Simulation summary

Within DFT (r2SCAN), Cu8SiGe3S12 [P1] is found to have an average volume per atom of 19 A^3/atom. Na4Ga3Ge [Pmm2] was studied in DFT (r2SCAN) (remark: doubtful: it relaxed to a cell whose proportions differ from the given one's by over 8%), where its average volume per atom equals 26 A^3/atom. C8H4As2 [P2_1/c] was studied in r2SCAN+D3(BJ), where its average volume per atom equals 15 A^3/atom. Ti2Mn4Al3 [P-3m1] was studied in PET-OMat-S (machine-learned potential), where its average volume per atom equals 13 A^3/atom. In experiments on H8Zn3P2O12 (Pnma), the volume is 9.72 Å³/atom (diffraction). Within r2SCAN+rVV10, H8Zn3P2O12 [P21/c] is found to have an average volume per atom of 8 A^3/atom. Experiment gives Nb3B4 (Immm) a volume of 10.97 Å³/atom (diffraction). Within DFT (r2SCAN), Nb3B4 [Immm] is found to have an average volume per atom of 10 A^3/atom. Within DFT (PBEsol), HfZr2Mg3 [I4/mmm] is found to have an average volume per atom of 21 A^3/atom. Within PBEsol+D3(BJ), C2H6P10S2 [P-1] is found to have an average volume per atom of 14 A^3/atom. Within PBEsol+U, TlNiAlF6 [P312] is found to have an average volume per atom of 15 A^3/atom. Within hybrid DFT (HSE06), GeCu2O4 [C2/c] is found to have an average volume per atom of 11 A^3/atom. Rb3TcO4 [I-42m] was studied in hybrid DFT (HSE06), where its average volume per atom equals 22 A^3/atom. CaFe2C2 [I4/mmm] (at 2 GPa) was studied in DFT (PBEsol), where its average volume per atom equals 11 A^3/atom. Within rev-vdW-DF2, Au2CuSn [Fm-3m] (at 6 GPa) is found to have an average volume per atom of 17 A^3/atom. Within DFT (PBEsol), Mg5CuIn [P4/mmm] is found to have an average volume per atom of 21 A^3/atom. BaRh2S6 [P-31m] was studied in DFT (PBEsol), where its average volume per atom equals 20 A^3/atom. Within DFT (r2SCAN), CrV2MoN4 [P-3m1] (-1% biaxial strain in the (0001) plane) is found to have an average volume per atom of 9 A^3/atom. Measurements on ZrRuSi (P-62m) find a volume of 15.78 Å³/atom (diffraction). Within DFT (PBEsol), ZrRuSi [P-62m] is found to have an average volume per atom of 16 A^3/atom. Ba4NiBiO8 [Cmmm] (+4.5% uniaxial strain along [001]) was studied in DFT (PBEsol), where its average volume per atom equals 16 A^3/atom. Cd7STe6 [I-4m2] was studied in Stillinger-Weber (force field), where its average volume per atom equals 33 A^3/atom. Within OFR2, Hf2RhHg3 [P4mm] is found to have an average volume per atom of 19 A^3/atom. Bi8Te3 [R-3m] (-2% uniaxial strain along [0001]) was studied in SevenNet-0+D3(BJ) (machine-learned potential), where its average volume per atom equals 34 A^3/atom. Ga4NPAs2 [P-4m2] was studied in DFT (PBEsol), where its average volume per atom equals 19 A^3/atom. Within BEEF-vdW, Sb4S3Se2Te [P3m1] (+1.5% uniaxial strain along [1-100]) is found to have an average volume per atom of 29 A^3/atom. Within DFT (PBEsol), Nb7Sn [I4/mmm] is found to have an average volume per atom of 18 A^3/atom.